At the rev-vdW-DF2 level, trigonal H2NiO2 (No. 164) (initial structure: P-3m1) shows a cell volume per atom of 8 A^3/atom. When H2NiO2 (P-3m1) is measured, the volume is 7.80 Å³/atom (293 K, diffraction).
At the PBE+D3(BJ) level, tetradymite-type Sb2SeTe2 (+0.8% (0001) biaxial strain) shows a cell volume per atom of 30 A^3/atom. In experiments on unstrained Sb2SeTe2 (R-3m), the volume is 30.32 Å³/atom (302 K, diffraction).
At the SevenNet-l3i5 (machine-learned potential) level, Si2GeSn (P3m1) shows a cell volume per atom of 25 A^3/atom.
At the PBEsol level, rhombohedral YBiTeSe (No. 160) shows a cell volume per atom of 29 A^3/atom.
At the SevenNet-l3i5 (machine-learned potential) level, wurtzite indium(III) arsenide (P = 0.5 GPa) shows a cell volume per atom of 29 A^3/atom. As measured, InAs (F-43m) at ambient pressure has a volume of 27.79 Å³/atom (diffraction).
According to r²SCAN, orthorhombic TiVGa5 (No. 26) (+2% (010) biaxial strain) has a cell volume per atom of 16 A^3/atom.
According to PET-OMat-S (machine-learned potential), tetragonal Sr2HfSnO6 (No. 123) has a cell volume per atom of 14 A^3/atom.
According to r²SCAN+D3(BJ), rhombohedral In2SeS (No. 160) has a cell volume per atom of 28 A^3/atom.
At the PBEsol level, monoclinic HfTiGe2O8 (No. 6) shows a cell volume per atom of 17 A^3/atom.
At the PBE level, orthorhombic TiWO4 (No. 65) (+2.4% (001) biaxial strain) shows a cell volume per atom of 11 A^3/atom.
At the PBEsol level, tetragonal TaVSe5 (No. 107) (P = 4 GPa) shows a cell volume per atom of 33 A^3/atom.
According to r²SCAN, tetragonal CsKMgSe2 (No. 115) has a cell volume per atom of 34 A^3/atom.
At the PET-OMat-S (machine-learned potential) level, orthorhombic Co3Pd3In2Sn2 (No. 25) shows a cell volume per atom of 18 A^3/atom.
According to PET-OMat-S (machine-learned potential), GaP (Pa-3) has a cell volume per atom of 19 A^3/atom. As measured, GaP (F-43m) has a volume of 20.24 Å³/atom (diffraction).
At the PET-MAD-S 1.6 (machine-learned potential) level, orthorhombic WNbO4 (No. 65) shows a cell volume per atom of 11 A^3/atom.
At the PBEsol level, orthorhombic sodium fluoborate shows a cell volume per atom of 12 A^3/atom. Experiment gives NaBF4 (Cmcm) a volume of 12.11 Å³/atom (diffraction).